First-principles data

## cubic cesium hexachlorocerate(IV) (Fm-3m)
HSE06 results
a-axis lattice constant: 10.89 Å
ρ: 3.185 g/cm³
mean nearest-neighbour (NN) spacing: 2.881 Å
shortest interatomic distance: 2.604 Å

## tetragonal B2CaH8 (P4_2/m)
r²SCAN results
a-axis lattice constant: 6.655 Å
c lattice constant: 4.374 Å
measured: a = 6.88, c = 4.32 Å (powder, synchrotron X-ray diffraction)

## tetragonal AuHfNb (P4/nmm), zirconium substitutional on hafnium, 1 in 8
r²SCAN results
a-axis lattice constant: 3.452 Å
c lattice constant: 9.481 Å
mean dopant–neighbour distance over the 14 closest atoms: 3.112 Å
change in average atomic volume: 0.290 %

## C15 Co2Yb
PBEsol results
a-axis lattice constant: 7.004 Å
measured: a = 7.06 Å (C15 Cu2Mg type)

## orthorhombic Fe5Ga3 (Cmmm), ruthenium substitutional on iron (site 1 of 3), 20% Ru
r²SCAN results
a-axis lattice constant: 7.517 Å
c lattice constant: 3.672 Å
mean dopant–neighbour distance over the 12 closest atoms: 2.634 Å
change in average atomic volume: 3.094 %

## CrCuAl (P4/nmm)
r²SCAN results
a-axis lattice constant: 2.944 Å
c lattice constant: 8.504 Å

## rhombohedral perovskite potassium niobate, manganese substitutional on niobium, 1 in 7
PBEsol results
a-axis lattice constant: 5.596 Å
c lattice constant: 6.852 Å
mean dopant–neighbour distance over the 6 closest atoms: 1.914 Å
change in average atomic volume: -3.439 %

## rock-salt SrO (Fm-3m), Pb substituting for Sr, 1 in 16
PBEsol results
a-axis lattice constant: 5.136 Å
mean dopant–neighbour distance over the 6 closest atoms: 2.616 Å
change in average atomic volume: 0.135 %